First-principles data

Task: estimate the PET-MAD-S 1.6 (machine-learned potential) result for CsInCl2 in Cmcm.
Answer: volume per atom 35.6 Å3/atom

Task: estimate the DFT (PBE) result for NbTa3Hf2C6 in Cm, #8.
Answer: volume per atom 11.6 Å3/atom

Task: estimate the CHGNet 0.3.0 (machine-learned potential) result for Hg2ZnCdTe4 in P-42m, #111.
Answer: volume per atom 34.9 Å3/atom

Q: What does DFT (PBEsol) give for defect chalcopyrite Al2CdSe4 ((001) biaxial strain, ε = +0.8%)?
A: The volume per atom is 25.5 Å3/atom.
Measurements on unstrained Al2CdSe4 (I-4) find a volume of 25.20 Å³/atom (diffraction).

Q: What does EAM (force field) give for AgNiCo2 in I4/mmm, #139?
A: The volume per atom is 12.9 Å3/atom.

Q: What does PET-MAD-S 1.6 (machine-learned potential) give for Pd2In in P63/mmc?
A: The volume per atom is 16.7 Å3/atom.

Task: estimate the DFT (PBE) result for MgZnO2 in P4/mmm (-4.5% uniaxial strain along [100]).
Answer: volume per atom 9.7 Å3/atom

Q: What does GFN1-xTB (tight binding) give for AlB5N6 in Amm2, #38 (under an applied pressure of 1.5 GPa)?
A: The volume per atom is 9.8 Å3/atom.

Q: What does DFT-LDA give for Ga3Te4 in Fd-3m, #227?
A: The volume per atom is 27.8 Å3/atom.

Task: estimate the PBE+D3(BJ) result for PtSTe in P3m1, #156 (under an applied pressure of 1 GPa).
Answer: volume per atom 19.8 Å3/atom

Task: estimate the PET-OMat-S (machine-learned potential) result for Al4Co in I4/m, #87.
Answer: volume per atom 14.2 Å3/atom

Q: What does DFT (PBE) give for Y2GeSiO7 in Cm, #8?
A: The volume per atom is 13.9 Å3/atom.

Q: What does DFT (PBEsol) give for ZnInSiN3 in Cc, #9 ((001) biaxial strain, ε = -1.2%)?
A: The volume per atom is 11.6 Å3/atom.

Q: What does PET-MAD-S 1.6 (machine-learned potential) give for K5AgSe3 in P-62m?
A: The volume per atom is 36.3 Å3/atom.

Task: estimate the MACE-MPA-0 (machine-learned potential) result for Ag7Pd in Pmm2, #25.
Answer: volume per atom 17.6 Å3/atom

Q: What does DFT (PBE) give for Hf2Ti3C2N3 in I4/mmm, #139 ((001) biaxial strain, ε = +1.6%)?
A: The volume per atom is 11.2 Å3/atom.

Task: estimate the DFT (PBE) result for chalcopyrite AlAgSe2 (under an applied pressure of 6 GPa).
Answer: volume per atom 23.1 Å3/atom
As measured, AlAgSe2 (I-42d) at ambient pressure has a volume of 23.83 Å³/atom (diffraction).

Task: estimate the MACE-MPA-0 (machine-learned potential) result for Al2BiLuO6 in R3, #146.
Answer: volume per atom 11.0 Å3/atom

Task: estimate the DFT (PBEsol) result for KScPb2O6 in Amm2.
Answer: volume per atom 15.3 Å3/atom

Task: estimate the DFT (PBEsol) result for In6N5P in P3m1, #156.
Answer: volume per atom 16.9 Å3/atom

Task: estimate the SevenNet-l3i5 (machine-learned potential) result for β-ZrSi in Cmcm, #63.
Answer: volume per atom 17.8 Å3/atom
In experiments on it, the volume is 17.49 Å³/atom (diffraction).

Task: estimate the optB88-vdW result for SnTiS4 in P-3m1, #164.
Answer: volume per atom 21.6 Å3/atom

Q: What does optB88-vdW give for B2 RuSi ((001) biaxial strain, ε = -2%)?
A: The volume per atom is 12.5 Å3/atom.

Q: What does AM05 give for CuO in P4_2/mmc, #131 ([110] axis strained uniaxially by -1%)?
A: The volume per atom is 10.8 Å3/atom.
Measurements on unstrained CuO (C2/c) find a volume of 10.13 Å³/atom (diffraction).